Simulation summary

1. RbPbI2Br (P4/mmm), at 3 GPa: SCAN average volume per atom 41.6 Å^3/atom
2. V3NbC4 (Pm-3m): DFT (r2SCAN) enthalpy of formation -0.55 eV/atom
3. GaTe, sheet, on the lattice of GaSe: PBEsol+D3 EA 3.62 eV
4. YN (Fm-3m), on the lattice of LuN: rev-vdW-DF2 calculated energy band gap 0.00 eV [experimental value: unstrained YN (Fm-3m): band gap 1.5 eV]
5. SnPbS3 (R3m): rev-vdW-DF2 unit cell dimension a 3.828 Å, c lattice constant 28.98 Å, mass per unit volume 5.719 g/cc, average nearest-neighbour interatomic distance 2.656 Å, min. Sn–1NN distance 2.622 Å, first-shell Sn bond distance (max.) 2.671 Å [experimental value: SnPbS3 (orthorhombic, Pnma): density 6.01 g/cm³ (calculated from X-ray cell)]
6. CoFe2 (R32): DFT (PBEsol) calculated energy band gap 0.00 eV
7. ZnCa5O6 (P-6m2), (0001) in-plane biaxial strain of -1.5%: DFT (r2SCAN) directionally averaged hole effective mass (harmonic mean) 3.898 mₑ, total energy per atom referenced to zero strain 4.685 meV per atom, average of the two in-plane principal stresses (tension taken as positive) -3.119 GPa
8. BiInCu3Ag (P-6m2): DFT (PBE) enthalpy of formation 0.26 eV/atom
9. TaSbO (C2/m): DFT (PBEsol) mean distance between the Sb site and its first-shell neighbors 2.838 Å
10. Al2CuCo (Cmme), (001) in-plane biaxial strain of +1.5%: EAM (force field) (remark: doubtful: it relaxed to a cell whose proportions differ from the given one's by over 8%) average volume per atom 14.4 Å^3/atom
11. Sn2FeRb3O7 (C2/c): PBE+U maximum local spin moment 4.220 Bohr magnetons
12. CrReO6 (P4mm): DFT (PBEsol) average volume per atom 12.7 Å^3/atom
13. K2CdZnP2 (P-6m2): DFT (r2SCAN) wavenumber of the lowest-lying optical phonon at the Brillouin zone centre (negative if imaginary) 54.19 cm^-1
14. Ge3Si2C3 (Pm), (100) in-plane biaxial strain of +1.6%: DFT (PBEsol) first-shell C bond distance (max.) 2.054 Å, strain perpendicular to the (100) plane -1.329 %
15. BFO (BiFeO3) (R3m): PET-OMat-S (machine-learned potential) average volume per atom 13.5 Å^3/atom [experimental value: BiFeO3 (R3c): volume 12.36 Å³/atom (296 K, diffraction)]
16. ordered HgS0.4Se0.4Te0.2 (Imm2), sheared by +3% between the [010] and [100] axes: PET-OMat-S (machine-learned potential) total energy per atom referenced to zero strain 0.718 meV per atom, shear stress τ 0.245 GPa